DFT results

compound & space group & system & functional & remark & result & experimental value \\
\hline
tetragonal magnesium beryllium sulfide MgBeS$_{2}$ & #122 & - & DD-r²SCANH & - & calculated VBM–CBM gap 4.98 eV & - \\
Sc3Ga5 & Pnma & - & r²SCAN, for the best-conducting or the mean polarisation & above a zero of ε1 at 1.24 eV that is too damped to count & lowest plasmon energy for the electric field along the most conductive direction or averaged over directions 14.39 eV & - \\
BaRe2Si2 & Fddd & (131) surface & DFT-r2SCAN & - & surface energy σ 1.18 J/m2 & - \\
4H-InSb(11$\bar{2}$0) slab & #186 & - & DFT-r2SCAN & - & valence band maximum below the vacuum level 4.88 eV & InSb (F-43m): ionisation energy = 4.8 eV (sum of gap and electron affinity) \\
CsGaSe$_{2}$-mC64 & - & - & DFT-HSE06 & - & calculated minimum direct band gap 2.98 eV & - \\
RaGe2Te5 & Fd-3m & - & r²SCAN+rVV10 & - & calculated minimum direct band gap 0.80 eV & - \\
cubic intermetallic Hf$_{3}$Ag & #221 & - & DFT-r2SCAN & - & formation energy 0.14 eV/atom & - \\
orthorhombic antiperovskite Sr$_{3}$SiO & - & - & a fit to the RPA's screening (on r²SCAN's bands) & - & screening parameter μ 1.17 Å⁻¹ & - \\
tetragonal lithium copper silver antimonide Li$_{4}$CuAgSb$_{2}$(101) slab & #115 & - & r²SCAN+rVV10 & may be polar & surface energy σ 0.65 J/m2 & - \\
orthorhombic intermetallic NbNiOs(013) slab & #62 & non-spin-polarized & DFT-r2SCAN & - & surface energy σ 2.56 J/m2 & - \\
trigonal GeSbTe(01$\bar{1}$2) slab & #156 & - & r²SCAN+rVV10 & - & surface energy σ 0.42 J/m2 & - \\
orthorhombic rhenium manganese boride ReMnB$_{2}$ & #38 & - & DFT-r2SCAN & - & maximum magnetic moment on an individual atom 2.72 Bohr magnetons; net magnetization 0.00 T; abs((N_↑ − N_↓)/(N_↑ + N_↓)) at E$_{F}$ 0.00 %; E(lowest non-FM order) − E(FM) -15 meV per magnetic atom & - \\
monoclinic cobalt manganese oxide Co$_{2}$Mn$_{5}$O$_{8}$ & #4 & temperature: 300 & Boltzmann equation in r²SCAN+U & - & mean phonon Γ/ω at 300 K (r2SCAN+U BTE) 2.20 %; relative contribution of phonon coherences to the lattice thermal conductivity at 300 K (BTE, r2SCAN+U) 15.08 % & - \\
monoclinic silver nickel cobalt oxide AgNiCoO$_{4}$ & #4 & - & DFT-r2SCAN & - & theoretical density 5.98 g/cm3; cohesive energy of the solid 4.33 eV/atom & - \\
NaCl-type CdS & - & - & DFT-HSE06 & - & atomic volume 20.3 Å^3/atom & CdS (F-43m): volume = 24.81 Å³/atom (diffraction) \\
rhombohedral In$_{3}$SeS$_{3}$ & #160 & - & r²SCAN+rVV10 & - & smallest principal plasma frequency ħω_p 1.07 eV; median-to-maximum ratio of the plasma frequencies along the three principal axes 1; flat-surface solar absorptance 62 %; luminous transmittance in daylight (200 nm film) 14 %; −Re(ε)/Im(ε) at a wavelength of 555 nm 0.00; reflectivity R(λ = 555 nm) 19 % & - \\
rhombohedral GeSi & #166 & - & DFT-HSE06 & - & calculated VBM–CBM gap 0.94 eV & Si0.5Ge0.5 (alloy, amorphous): optical gap = 1.45 eV (film, hydrogenated a-Si,Ge:H, about 50 at.% Ge, glow discharge, Tauc plot) \\
calcite-type AlBO$_{3}$ & - & temperature: 300 & Boltzmann equation in the hybrid HSE06 & - & direction-averaged lattice thermal conductivity κ$_{lat}$ at 300 K from the HSE06 phonon BTE 42.17 W/(m K); smallest eigenvalue of κ$_{lat}$ (HSE06, phonon BTE, T = 300 K) 40.58 W/(m K); ratio of maximum to minimum directional lattice thermal conductivity at 300 K from the Boltzmann transport equation with HSE06 1.06; mean relative phonon linewidth at 300 K (BTE, HSE06) 0.56 %; relative coherence contribution to the lattice thermal conductivity at 300 K (BTE, HSE06) 1.09 % & - \\
orthorhombic barium zinc oxide Ba$_{3}$Zn$_{7}$O$_{10}$ & #36 & - & DFT-r2SCAN & - & formation energy -1.98 eV/atom & - \\
orthorhombic barium strontium silicide BaSrSi & #62 & - & DD-RSH-CAM with spin-orbit coupling & - & calculated VBM–CBM gap 0.21 eV & - \\
orthorhombic copper germanide Cu$_{7}$Ge & #31 & - & DFT-r2SCAN & - & r.m.s. velocity on the Fermi surface 7.66 10⁵ m/s; plasma energy along the a direction 5.38 eV; ħω_p,b 5.42 eV; c-axis plasma frequency 5.72 eV & - \\
Ti2AlB2N2 & R-3m & - & DFT-r2SCAN & - & bulk modulus B$_{0}$ 270 GPa & - \\
orthorhombic hafnium titanium oxide HfTiO$_{4}$ & #60 & - & DFT-r2SCAN & - & calculated VBM–CBM gap 3.39 eV & HfTiO4 (orthorhombic, Pbcn): optical gap = 3.42 eV (film, as deposited, indirect allowed transition, XPS Hf:Ti 0.48:0.52, optical absorption) \\
triclinic Y$_{4}$Ta$_{19}$Bi$_{4}$Sb$_{6}$O$_{4}$ & #1 & - & r²SCAN+rVV10 & - & bulk modulus B$_{0}$ 136 GPa & - \\
monoclinic gadolinium oxide Gd$_{2}$O$_{3}$ & #12 & - & DFT-r2SCAN & - & atomic volume 14.4 Å^3/atom & Gd2O3 (Ia-3): volume = 15.80 Å³/atom (293 K, diffraction) \\
orthorhombic molybdenum rhenium boride MoReB & #69 & - & DFT-r2SCAN & - & atomic volume 11.8 Å^3/atom & - \\
Au2In4Bi & R-3m & - & r²SCAN, from the Fermi surface & - & average plasma frequency ω$_{p}$ 6.35 eV & - \\
cubic palladium silicide PdSi$_{64}$ & #215 & - & DFT-r2SCAN & - & lattice thermal conductivity along the most conductive direction at 300 K (BTE, r2SCAN) 7.82 W/(m K) & - \\
tetragonal iron oxide FeO$_{2}$ & #141 & - & DFT-r2SCAN & - & formation energy -1.25 eV/atom & - \\
tetragonal intermetallic ZrNb$_{2}$ & #129 & - & isotropic Eliashberg theory in r²SCAN & - & T$_{c}$ from the isotropic Eliashberg equations using r2SCAN with any SOC correction applied 17.4 K & - \\
Pt3Te2 & R-3m & - & r²SCAN+D4 & - & spin polarization of the current (negative for minority spin) 0.00 %; r.m.s. velocity on the Fermi surface 7.02 10⁵ m/s; plasma energy along the a direction 6.00 eV; ħω_p,b 6.00 eV; c-axis plasma frequency 4.02 eV; smallest principal plasma frequency 4.02 eV & - \\
Au4Be2Bi & Cmcm & - & DFT-r2SCAN & - & net spin moment 0.00 μB per atom & - \\